LaAlO3 (I4/mcm); GGA-PBE; lowest optical phonon at the zone centre (negative if imaginary): -47.53 cm⁻¹; mean electronic relative permittivity: 4.716; long-wavelength refractive index (mean over directions): 2.172; vs experiment: LaAlO3 (R-3c): refractive index = 2 (at 1240 nm, spectroscopic ellipsometry); LaAlO3 (perovskite, R-3c): electronic permittivity = 4.51 (single crystal, FTIR reflectivity with factorized TO-LO fit)